Formula  Symmetry  System  Functional  Remark  Ionization energy [eV]  observed
zinc-blende CdTe  F-43m  (110) surface, 4.7 Å film  HSE06@PBE  -  5.86  ionisation energy 5.78 eV ((110) face)
scheelite SrWO₄ (001) surface  -  5.9 Å thick layer  DFT (LDA)  -  7.03  -
ScSbSeTe₂  R3m  2D sheet, 1-layer  HSEsol  doubtful  4.72  -
α-GeSe  -  2D sheet, 1-layer  rev-vdW-DF2  -  4.68  GeSe (orthorhombic (GeS-type, Pnma)): ionisation energy 5.47 eV (photoemission)
BiSb₃Te₆  -  2D sheet  PBE+D3(BJ)  -  4.24  -
LaGaO₃  -  (100)-oriented slab, ~8 Å thick, outermost O replaced by Se  PBEsol+D3(BJ)  -  5.82  -
MgMnS2  Cm  (010) surface, 5.5 Å film  hybrid DFT (HSE06)  not the ground state  5.45  -
ScAlN₂ (110) surface  P4/mmm  6.4 Å thick layer  hybrid DFT (HSE06)  -  4.21  -
GaAlSbAs (112̄0) surface  R3m  6.3 Å thick layer  r2SCAN+D3(BJ)  -  5.17  -
AlNO₄ (100) surface  P2₁  11.6 Å thick layer  DFT-PBEsol  -  6.78  -
rock-salt NaBr (110) surface  Fm3̄m  6.4 Å thick layer  SCAN  -  6.09  -
CrAlO₂Cl₂  Pmm2  2D sheet, 2-layer-thick film  DFT-PBE  doubtful  6.00  -